Calculated properties

Task: estimate the rev-vdW-DF2 result for zinc-blende CdS [F-43m].
Answer: compression modulus 57 GPa
When CdS (greenockite, P63mc) is measured, the bulk modulus is 60.7 GPa (single crystal, 298 K, adiabatic, constant electric field).

Q: What does HSEsol give for marcasite-type osmium diphosphide?
A: The cell length a is 5.065 angstrom, the lattice parameter b is 5.863 angstrom and the c-axis lattice parameter is 2.892 angstrom.
As measured, it has a = 5.101, b = 5.902, c = 2.918 Å (diffraction, on the paper's own axes).

Q: What does LAK give for InPS4 [I-4] (on the r2SCAN structure)?
A: The theoretical bandgap is 3.2 eV.
Measurements on InPS4 (I-4) find a band gap of 3.44 eV.

Task: estimate the r²SCAN+D3 result for diopside (calcium magnesium disilicate).
Answer: theoretical bandgap 6.0 eV

Task: estimate the vdW-DF-cx result for Rb3Ta2AsS11 [Cc].
Answer: atomic volume 26 Å^3/atom
As measured, it has a volume of 25.67 Å³/atom (100 K, diffraction).

Q: What does r²SCAN0 give for tetragonal Mn₂BaSb₂ [I4/mmm]?
A: The atomic volume is 29 Å^3/atom.

Q: What does r²SCAN give for mohite (dicopper tin trisulfide)?
A: The formation energy per atom is -0.4 eV atom⁻¹.
Experimentally, it has a formation enthalpy of -263.8 kJ/mol (powder, measured enthalpy of 2CuS + SnS reaction).

Task: estimate the PET-OMAD, harmonic, on a structure that the potential relaxed and DFT didn't result for orthorhombic molybdic anhydride (remark: without LO-TO splitting).
Answer: maximum zone-center phonon frequency (no LO-TO splitting) 1017 cm-1
Measurements on MoO3 (Pnma) find a highest zone-centre phonon of 996 cm⁻¹ (298 K, b_u Mo-O stretch, infrared).

Task: estimate the vdW-DF3-opt2 result for NaFeO2 [Pna21].
Answer: theoretical direct band gap 1.55 eV

Q: What does G₀W₀@PBE give for NaInTe2 [I4/mcm] (on the r2SCAN+rVV10 structure)?
A: The theoretical bandgap is 1.5 eV.

Q: What does PBE0 give for orthorhombic dicalcium germanide?
A: The theoretical bandgap is 1.3 eV.

Q: What does optB88-vdW give for orthorhombic perovskite OsNaO₃?
A: The compression modulus is 158 GPa.
In experiments on it, the bulk modulus is 152 GPa (orthorhombic perovskite, synchrotron XRD compression to 41 GPa).

Q: What does r²SCAN+rVV10 give for triclinic thallium antimony disulfide?
A: The formation energy per atom is -0.4 eV atom⁻¹.

Task: estimate the optB88-vdW result for Fe2Mo3O8 [P63mc].
Answer: atomic volume 11 Å^3/atom
Measurements on it find a volume of 11.20 Å³/atom (diffraction).

Task: estimate the GGA-PBEsol result for monoclinic Cr₂K₃P₃S₁₂ [P2₁/c].
Answer: cell length a 9.721 angstrom, lattice parameter b 12.316 angstrom, c-axis lattice parameter 19.261 angstrom and crystallographic angle β 113.74 °

Q: What does r²SCAN+D4 give for cubic Laves phase lanthanum dialuminide?
A: The compression modulus is 72 GPa.
Measurements on it find a bulk modulus of 69 GPa.